Calculated properties

We ran vdW-DF-C09 on Zr<sub>4</sub>Pb<sub>4</sub>C<sub>5</sub>Ge<sub>3</sub> (P3m1) and found that its DOS near E<sub>F</sub> (about ±0.4 eV) is 0.441 states/eV per atom.

We ran PBE+D3(BJ) on Sb3B5N8 (P3m1) and found that its mean atomic volume is 11.7 Å³/atom.

We ran LDA on SnAsBr (P3m1) and found that its softest optical mode frequency at q = 0 (negative if unstable) is 40.02 cm⁻¹.

When CdMgV4O8 (F-43m) is calculated with SevenNet-l3i5 (machine-learned potential), the bulk elastic modulus is 146 GPa.

When TaTi<sub>2</sub>Al<sub>6</sub> (C222) is calculated with PET-MAD-S 1.6 (machine-learned potential), the mean atomic volume is 16.4 Å³/atom.

We ran GFN1-xTB (tight binding) on In6P2As3Sb (Cm) and found that its mean atomic volume is 28.4 Å³/atom.

We ran PBE+D3(BJ) on Sn<sub>2</sub>GeTe<sub>3</sub>S<sub>2</sub>Se (P3m1) and found that its mean atomic volume is 24.9 Å³/atom.

When ordered In₀.₂₅Ga₀.₂₅Al₀.₅N (Pm) is calculated with BLYP, the average electron effective mass is 0.18 m0.

We ran WC on MgCdSn<sub>2</sub>O<sub>6</sub> (R3) and found that its average electron effective mass is 0.23 m0.

Measurements on unstrained NiS (P63/mmc) find a volume of 13.60 Å³/atom (diffraction). When α-NiS (P63/mmc) (+1% uniaxial strain along [1-100]) is calculated with SevenNet-l3i5 (machine-learned potential), the mean atomic volume is 13.3 Å³/atom.

We ran MACE-MPA-0 (machine-learned potential) on WTeO6 (Pmma) and found that its mean atomic volume is 14.2 Å³/atom.

Experimentally, AlCl3 (hexagonal layer lattice) has a formation enthalpy of -705.4 kJ/mol (298 K). When AlCl3 (R-3c) is calculated with PBE, the ΔH<sub>f</sub> is -1.39 eV atom⁻¹.

When Mn<sub>6</sub>IrPt (P-6m2) is calculated with PW91, the ΔH<sub>f</sub> is -0.21 eV atom⁻¹.

When α-quartz silicon dioxide (P3<sub>2</sub>21) is calculated with BKS (force field), the E − E(C2) is -220.4 meV atom⁻¹.

When L12 Pt3Mn (Pm-3m) (no spin) is calculated with PBEsol, the DOS near E<sub>F</sub> (about ±0.4 eV) is 1.868 states/eV per atom and the energy referenced to the solution from a ferromagnetic initial guess is 1297 meV per Mn atom.

When NiCoO<sub>2</sub> (R-3m) (+2.25% biaxial strain in the (0001) plane) is calculated with MACE-MPA-0 (machine-learned potential), the total energy per atom referenced to zero strain is 6.256 meV atom⁻¹ and the average in-plane stress (tensile positive) is 3.689 GPa.